DFT results

According to r2SCAN+rVV10, monoclinic Sn3HfO5 in P21/c has a formation energy of -2.20 eV per atom.

According to r2SCAN, rhombohedral VTaGe2 in R3 has a formation energy of -0.27 eV per atom.

According to r2SCAN+U, tetragonal WCu2O6 in P42/mnm has a formation energy of -1.18 eV per atom.

According to r2SCAN+rVV10, triclinic V3Se5 in P-1 has a formation energy of -0.96 eV per atom.

According to r2SCAN, tetragonal IrFe2B2 in P4/mbm has a formation energy of -0.17 eV per atom.

According to r2SCAN, monoclinic Hf2GaO4 in Pc has a formation energy of -3.18 eV per atom.

According to r2SCAN, trigonal LaSr2O3 in P-3m1 has a formation energy of -2.96 eV per atom.

At the r2SCAN+rVV10 level, rhombohedral PtMgSc3P5 in R3m shows a formation energy of -1.18 eV per atom.

At the r2SCAN level, trigonal ZrMg2O3 in P31m shows a formation energy of -2.84 eV per atom.

According to r2SCAN+rVV10, orthorhombic IrMnGe in Pnma has a formation energy of -0.41 eV per atom.

In experiments on MnFe2O4 (Fd-3m), the formation enthalpy is -1230 kJ/mol, or -1.82 eV/atom (298 K, thermochemical tables). At the r2SCAN+U level, monoclinic MnFe2O4 (manganous ferrite) in Pc shows a formation energy of -1.69 eV per atom.

At the r2SCAN level, monoclinic RuCa2O5 in P21/c shows a formation energy of -2.18 eV per atom.

According to r2SCAN, orthorhombic ScSi3 in Pmma has a formation energy of -0.41 eV per atom.

At the PBEsol level, Sr3NiPd8 in P-6m2 shows a formation energy of -0.46 eV per atom.

According to r2SCAN, monoclinic CuBaN in C2/c (spin-restricted) has a formation energy of -0.49 eV per atom.

At the r2SCAN level, cubic Mn2TiHf in Fm-3m shows a formation energy of -0.04 eV per atom.